IrPdZnSn (space group I$\bar{4}$m2, No. 119)
functional: r2SCAN meta-GGA
average DOS within approximately ±0.4 eV of the Fermi level: 0.334 states/eV per atom

Ti$_{5}$Ni$_{7}$ (10$\bar{1}$0) surface (space group P$\bar{3}$m1, No. 164), 12.4 Å thick film
functional: HSE06 hybrid DFT
WF: 4.00 eV

Ni$_{3}$Sn$_{2}$Sb (100) surface (space group Cmcm, No. 63), 5.9 Å thick film
functional: HISS
calculated band gap: 0.00 eV

SrCaN4 (space group C2)
functional: PET-MAD-S 1.6 (machine-learned potential)
isotropic shear modulus μ (Hill approximation): 26.75 GPa
VRH-averaged elastic modulus E: 69.93 GPa
ν$_{VRH}$: 0.307

SrLa$_{4}$ (110) surface (space group I4/mmm, No. 139), 7.8 Å thick film
functional: HSE06 hybrid DFT
WF: 2.70 eV

lautite (CuAsS) (space group Pnma), Pb substituting for As, 1 in 16
functional: HSE06 hybrid DFT
average DOS within approximately ±0.4 eV of the Fermi level: 0.120 states/eV per atom

Rh$_{2}$In$_{3}$ (0001) surface (space group P$\bar{3}$m1, No. 164), 5.5 Å thick film
functional: HSE06 hybrid DFT
WF: 4.36 eV

BaCe$_{2}$ZnS$_{5}$ (space group I4/mcm, No. 140)
functional: N12
highest spin moment of any atom: 1.007 μ_B

SrAuAg (space group Pnma), (110) surface, 4.0 Å film
functional: HSE06 hybrid DFT
remark: doubtful: it includes the strain energy of another functional's geometry
surface formation energy: 0.71 J/m2

Pd$_{7}$CuAs$_{2}$ (100) surface (space group I4/mmm, No. 139), 4.0 Å thick film
functional: r2SCAN meta-GGA
surface formation energy: 1.22 J/m2

Pd3AuP8 (space group R-3)
functional: DFT (PBEsol)
incompressibility: 152 GPa

Cr$_{2}$TiHf$_{2}$N$_{5}$ (space group R$\bar{3}$m, No. 166), neutral Hf$_\text{Ti}$, 40-atom supercell
functional: TM
average DOS within approximately ±0.4 eV of the Fermi level: 0.293 states/eV per atom
DOS spin polarization near E$_{F}$: -12.11 %
net spin magnetisation per cell: 20.72 μ_B
highest spin moment of any atom: 2.516 μ_B

Ga$_{3}$AlPAs$_{3}$ (space group P3m1, No. 156), neutral Vac$_\text{Ga}$ (next to 3 As and 1 P), 32-atom supercell
functional: DFT (PBEsol)
remark: doubtful: the moment doesn't fit the electron count, so bands are partly filled on this k-mesh
net spin magnetisation per cell: 0.886 μ_B
highest spin moment of any atom: 0.241 μ_B

TaMo$_{2}$ (110) surface (space group P4/mmm, No. 123), 9.0 Å thick film
functional: HSE06 hybrid DFT
remark: doubtful: it includes the strain energy of another functional's geometry
surface formation energy: 3.14 J/m2

Ir$_{3}$Ga$_{2}$Al (space group P4/mmm, No. 123)
functional: optB88-vdW
calculated band gap: 0.00 eV

fcc neptunium dihydride, Ti$_\text{Np}$, sublattice concentration 1/8
functional: DFT (PBEsol)
remark: not the ground state
a-axis lattice constant: 5.046 Å
average nearest-neighbor distance at the 8-coordinate dopant site: 1.970 Å
relative change in mean atomic volume: -5.449 %

VCoNi (space group Imm2, No. 44)
functional: DFT-LDA
remark: doubtful: it includes the strain energy of another functional's geometry
mixing energy relative to VNi$_{2}$ and VCo$_{2}$ in the Immm structure: -4.748 meV per atom

BaCaZnSe$_{3}$ (space group Cmcm, No. 63), neutral Vac$_\text{Ca}$, 36-atom supercell
functional: DFT-LDA
remark: doubtful: the moment doesn't fit the electron count, so bands are partly filled on this k-mesh
net spin magnetisation per cell: 1 μ_B
highest spin moment of any atom: 0.167 μ_B

Sr2YTaO6 (space group P21/c), (010) surface, 8.8 Å film
functional: HISS+SOC
calculated band gap: 5.51 eV
expt.: bulk Sr2YTaO6 (P21/c): band gap = 4.7 eV (powder, diffuse reflectance)

Ta$_{2}$Nb$_{5}$ (space group I4/mmm, No. 139), neutral Vac$_\text{Ta}$, 35-atom supercell
functional: GAM
average DOS within approximately ±0.4 eV of the Fermi level: 1.365 states/eV per atom

WTiO$_{4}$, (110) film, approximately 7 Å in thickness, {100}-oriented in the parent tetragonal frame, selenium in place of the outermost oxygen
functional: DFT (PBEsol)
valence band maximum below the vacuum level: 5.25 eV

ZrIn$_{2}$, (001) film, approximately 14 Å thick, with Zn on the outermost In sites
functional: LDA (VWN)
calculated band gap: 0.00 eV

In$_{2}$Ga$_{2}$SSe$_{3}$ (space group Pm, No. 6), sheet, 1-layer
functional: HSEsol
remark: doubtful
electron affinity (EA): 4.15 eV

Ni$_{5}$Al (space group Cmmm, No. 65), Ga$_\text{Al}$, sublattice concentration 1/6
functional: HSE06 hybrid DFT
remark: doubtful: it includes the strain energy of another functional's geometry
substitution energy E$_{sub}$: 0.55 eV